PBEsol predicts that Ga5As3Sb2 (space group Cm) (-2.4% biaxial strain in the (001) plane) has an energy relative to the unstrained cell of 11.14 meV/atom and a mean in-plane stress, positive in tension of -2.967 GPa.

PBE+D3(BJ) predicts that AuBr (space group P42/ncm) (-1.6% biaxial strain in the (001) plane) has a volume of 27.0 Å³/atom. When unstrained AuBr (P42/ncm) is measured, the volume is 28.02 Å³/atom (diffraction).

PBEsol gives CdHg4ZnSe6 (space group Cm) a lowest optical phonon at the zone centre (negative if imaginary) of 22.89 cm⁻¹.

HSE06@PBE gives Ca2SeTe (space group R-3m) (under biaxial strain of -3% in the (10-10) plane) a calculated smallest direct gap of 3.192 eV.

HSE06 gives an isolated sheet of SnGeSb4Te8 (ε_biax = +1% in plane) a calculated smallest direct gap of 0.974 eV.

PBEsol gives KScSn2O6 (space group Pmm2) an electron effective mass of 0.29 m_e.

LAK predicts that InGaSb2 (space group P4/mmm) has a density of states within about 0.2 eV of the Fermi level of 0.442 states/eV per atom and a mean Fermi velocity of 9.781 10⁵ m/s.

PBEsol gives Ni2In-type Mn2Sn (space group P6_3/mmc) a calculated band gap of 0.00 eV.